2H-S₂V [P6₃/mmc, No. 194]
functional: hybrid DFT (HSE06)
calculated smallest direct gap: 0.88 eV

N₄Si₃ [P6/m, No. 175]
functional: hybrid DFT (HSE06)
calculated smallest direct gap: 4.90 eV
observed: N4Si3 (cubic spinel, Fd-3m): band gap = 4.8 eV (powder, soft X-ray absorption and emission spectroscopy)

HfSSe₃Zr [P3m1, No. 156]
functional: hybrid DFT (HSE06)
calculated smallest direct gap: 1.86 eV
calculated E_gap with SO coupling: 0.88 eV
theoretical density: 5.39 g/cm^3
energy relative to competing phases: 3 meV/atom

CaH₄O₈P₂ [P1̄, No. 2]
functional: hybrid DFT (HSE06)
calculated smallest direct gap: 7.84 eV